DFT results

[r²SCAN + spin-orbit coupling] C₆H₁₀N₁₈O₂ (P1̄): r2SCAN gap with the coupling = 3.06 eV
[r²SCAN + spin-orbit coupling] RbNF6 (R-3): r2SCAN gap with the coupling = 2.67 eV
[r²SCAN + spin-orbit coupling] B₁₀Cs₂K₂O₁₇ (C2/c): r2SCAN gap with the coupling = 5.26 eV
[r²SCAN + spin-orbit coupling] Al₂Se₂SrTe₂ (Cccm): r2SCAN gap with the coupling = 2.47 eV
[r²SCAN + spin-orbit coupling] Ba8As5H (I-4): r2SCAN gap with the coupling = 1.44 eV
[r²SCAN + spin-orbit coupling] AsK₃Mg₂O₆ (C2/m): r2SCAN gap with the coupling = 3.79 eV
[r²SCAN + spin-orbit coupling] Hf₂S₆Zr (C2/m): r2SCAN gap with the coupling = 1.20 eV
[r²SCAN + spin-orbit coupling] CsCaYF6 (Imma): r2SCAN gap with the coupling = 6.78 eV
[r²SCAN + spin-orbit coupling] Bi₂CaO₆Pt (R3): r2SCAN gap with the coupling = 1.61 eV
[r²SCAN + spin-orbit coupling] CdO₆PbY₂ (R3): r2SCAN gap with the coupling = 1.97 eV
[r²SCAN + spin-orbit coupling] Lu6SeO12 (R-3): r2SCAN gap with the coupling = 2.14 eV
[r²SCAN + spin-orbit coupling] Ag₂CdS₄Si (I4̄2m): r2SCAN gap with the coupling = 1.40 eV [experimental value: Ag2CdS4Si (Pmn21): band gap = 2.56 eV (powder, diffuse reflectance)]
[r²SCAN + spin-orbit coupling] CaF₆Rb₄ (R3̄c): r2SCAN gap with the coupling = 6.70 eV
[r²SCAN + spin-orbit coupling] Na2BeSiS4 (I-4): r2SCAN gap with the coupling = 4.28 eV
[r²SCAN + spin-orbit coupling] AuBiCaSr (F4̄3m): r2SCAN gap with the coupling = 0.24 eV
[r²SCAN + spin-orbit coupling] Be₂K₂O₃ (P2₁/c): r2SCAN gap with the coupling = 4.13 eV
[r²SCAN + spin-orbit coupling] B₂Cs₂O₆Ti (R3̄m): r2SCAN gap with the coupling = 2.38 eV
[r²SCAN + spin-orbit coupling] KIn2AcBr6 (R3): r2SCAN gap with the coupling = 3.49 eV
[r²SCAN + spin-orbit coupling] ordered AgInTe₀.₅Se₁.₅ (C2): r2SCAN gap with the coupling = 0.37 eV
[r²SCAN + spin-orbit coupling] Hf₂O₆Ti (P4₂/mnm): r2SCAN gap with the coupling = 3.07 eV
[r²SCAN + spin-orbit coupling] Tl2TiBr5Cl (I4mm): r2SCAN gap with the coupling = 1.54 eV
[r²SCAN + spin-orbit coupling] CuS₃SnY (P2₁/m): r2SCAN gap with the coupling = 1.50 eV
[r²SCAN + spin-orbit coupling] Cl₆In₃KNa₂ (C2/m): r2SCAN gap with the coupling = 2.90 eV
[r²SCAN + spin-orbit coupling] TiTe5 (Cm): r2SCAN gap with the coupling = 0.00 eV
[r²SCAN + spin-orbit coupling] CeO₅PTl (C2/c): r2SCAN gap with the coupling = 1.59 eV
[r²SCAN + spin-orbit coupling] Cs₂GeP₂ (Ibam): r2SCAN gap with the coupling = 1.42 eV
[r²SCAN + spin-orbit coupling] GeP₂ (Pbam): r2SCAN gap with the coupling = 1.21 eV
[r²SCAN + spin-orbit coupling] Nb₂SiTe₄ (P1̄): r2SCAN gap with the coupling = 0.18 eV [experimental value: Nb2SiTe4 (monoclinic layered, P21/c): band gap = 0.39 eV (77 K, scanning tunnelling spectroscopy)]
[r²SCAN + spin-orbit coupling] C10H9O3N2Cl·H2O (P1): r2SCAN gap with the coupling = 3.01 eV
[r²SCAN + spin-orbit coupling] B₃FO₇Sn₃ (Pna2₁): r2SCAN gap with the coupling = 3.42 eV
[r²SCAN + spin-orbit coupling] C₁₀H₁₆N₄O₇Zn (P1̄): r2SCAN gap with the coupling = 3.66 eV
[r²SCAN + spin-orbit coupling] RbInSnAs2 (C2/m): r2SCAN gap with the coupling = 0.29 eV